Computed values

Q: What does MACE-MPA-0 (machine-learned potential) give for NbTiCN [P4/mmm]?
A: The G$_{VRH}$ is 166.8 GPa, the VRH-averaged elastic modulus E is 422.9 GPa, the elastic constant C$_{11}$ is 535.6 GPa, the elastic constant C$_{12}$ is 253.8 GPa, the elastic constant C$_{13}$ is 160.4 GPa and the elastic constant C$_{33}$ is 520.0 GPa.
In the lab, NbTiCN (alloy, Fm-3m) shows a Young's modulus of 460 GPa (sound velocity).

Task: estimate the r2SCAN+D3(BJ) result for Al$_{2}$B$_{2}$As$_{3}$P [P$\bar{6}$m2].
Answer: V/N 18.6 Å3/atom

Q: What does MACE-MPA-0 (machine-learned potential) give for Tl$_{2}$Cs$_{2}$Br$_{3}$Cl$_{3}$ [Fmm2] (+1.6% [010] uniaxial strain)?
A: The V/N is 39.9 Å3/atom.

Q: What does CHGNet 0.3.0 (machine-learned potential) give for K3NaCr2O8 [P-3m1] (-2% biaxial strain in the (10-10) plane)?
A: The V/N is 16.7 Å3/atom.
When unstrained K3NaCr2O8 (P-3m1) is measured, the volume is 15.97 Å³/atom (diffraction).

Q: What does HSEsol give for rock-salt MgS (-0.5% [001] uniaxial strain)?
A: The calculated VBM–CBM gap is 3.75 eV.

Task: estimate the PBEsol result for NaCl-type NaH (under biaxial strain of -0.75% in the (001) plane) (remark: without LO-TO splitting).
Answer: ω$_{max}$(Γ) 545 cm^-1
When unstrained NaH (Fm-3m) is measured, the highest zone-centre phonon is 500.3 cm⁻¹ (powder, zone-centre TO phonon).

Task: estimate the r2SCAN+rVV10 result for Mo$_{2}$Se$_{3}$Te [Imm2] (+3% biaxial strain parallel to (010), zero out-of-plane strain).
Answer: electron band mass 0.62 m0

Task: estimate the optB86b-vdW result for Al3O4 [Imma].
Answer: D(E) averaged from about 0.4 eV below to about 0.4 eV above E$_{F}$ 0.174 states/eV per atom

Task: estimate the LAK result for Mn$_{2}$SSe [P$\bar{6}$m2] (+2% [1$\bar{1}$00] uniaxial strain).
Answer: highest spin magnetic moment among all atomic sites 4.167 Bohr magnetons

Q: What does PW91 give for the tungsten titanium oxide WTi$_{3}$O$_{8}$ [C222] (under biaxial strain of +3% in the (010) plane)?
A: The magnetic moment per atom is 0.08 μB per atom.

Q: What does PBE+U give for Mn$_{2}$Ca$_{2}$SiO$_{7}$ [P2$_{1}$]?
A: The formation enthalpy is -2.82 eV per atom.

Task: estimate the LDA result for VTiCN [R3m].
Answer: D(E) averaged from about 0.2 eV below to about 0.2 eV above E$_{F}$ 0.426 states/eV per atom and average v$_{F}$ 4.214 10⁵ m/s

Task: estimate the PBEsol result for GeSi$_{5}$N$_{8}$ [Pm] (under biaxial strain of -1.2% in the (100) plane).
Answer: energy relative to the unstrained structure 4.464 meV/atom and average in-plane stress (tensile positive) -5.592 GPa

Task: estimate the vdW-DF-cx result for Sc2AlP3 [P-6m2].
Answer: D(E) averaged from about 0.2 eV below to about 0.2 eV above E$_{F}$ 0.184 states/eV per atom

Q: What does PET-OMat-S (machine-learned potential) give for δ-WN (constrained to the WC lattice) (remark: without LO-TO splitting)?
A: The ω$_{max}$(Γ) is 371 cm^-1.

Task: estimate the rSCAN result for GaLi$_{5}$N$_{2}$Te [P4/mmm].
Answer: calculated VBM–CBM gap 0.80 eV